* Zn2InSb2 [I4/mmm], -1.2% biaxial strain in the (110) plane: vdW-DF3-opt1 volume 24.0 Å³/atom
* cubic LaAlO₃: MACE-MPA-0 (machine-learned potential) volume 11.1 Å³/atom; vs measured: volume = 11.11 Å³/atom (diffraction)
* Mg2CdZnS4 [Cm], R3m order: PET-OMat-S (machine-learned potential) volume 23.1 Å³/atom
* Co₃RuAl₄ [Im3̄m, #229]: MACE-MPA-0 (machine-learned potential) volume 12.2 Å³/atom
* KNi₂S₂ [I4/mmm, #139]: SevenNet-l3i5 (machine-learned potential) volume 18.5 Å³/atom; vs measured: volume = 18.44 Å³/atom (diffraction)
* Ca2FeTaO6 [P4/mmm]: mBEEF volume 12.3 Å³/atom
* CS₂ [Pa3̄, #205], +0.8% biaxial strain in the (001) plane: HSE06+D3 volume 30.9 Å³/atom
* Cs4K2SbP [P-6m2], +2% uniaxial strain along [0001]: r2SCAN volume 47.2 Å³/atom